HSE06 run on AgFe2GaTe4 (space group I-42m) finished: calculated least direct gap = 2.00 eV
HSE06 run on Ag3SI (space group R3, #146) finished: calculated least direct gap = 1.96 eV; vs experiment: Ag3SI (α, Im-3m): optical gap = 1.47 eV (298 K, quenched, photoacoustic spectroscopy)
HSE06 run on Hg2SbF7 (space group C2/m, #12) finished: calculated least direct gap = 3.99 eV
HSE06 run on Mo3O9·H2O (space group Cm, #8) finished: calculated least direct gap = 3.78 eV
HSE06 run on CaCrO4 (space group I41/amd) finished: calculated least direct gap = 3.68 eV
r2SCAN+rVV10 run on Ga2ZrS4 (space group P3m1, #156) finished: calculated least direct gap = 1.34 eV
HSE06 run on UO3 (space group P63/mmc) finished: calculated least direct gap = 3.25 eV; vs experiment: UO3 (P21): band gap = 2.17 eV (experimental value quoted from Idriss)
HSE06+D3 run on GeAsH (space group P3m1) finished: calculated least direct gap = 2.36 eV, density = 4.33 g/cm³
HSE06+D3 run on YBeCCl (space group Pmmn) finished: calculated least direct gap = 0.39 eV, density = 4.09 g/cm³, energy above competing phases = 199 meV/atom
HSE06 run on CaZn2As2 (space group P-3m1, #164) finished: calculated least direct gap = 1.32 eV
HSE06 run on Ac2ScAlO6 (space group Fm-3m, #225) finished: calculated least direct gap = 5.30 eV
HSE06 run on TlAuCl4 (space group C2/c, #15) finished: calculated least direct gap = 2.46 eV
HSE06 run on AgBiS2 (space group C2/c, #15) finished: calculated least direct gap = 1.85 eV
HSE06 run on TlTaCl6 (space group C2/c) finished: calculated least direct gap = 3.81 eV, calculated band gap with spin-orbit coupling = 3.73 eV
HSE06 run on LiSbS2 (space group Pna21) finished: calculated least direct gap = 1.08 eV
HSE06 run on Sr2HgUO6 (space group R-3m, #166) finished: calculated least direct gap = 4.01 eV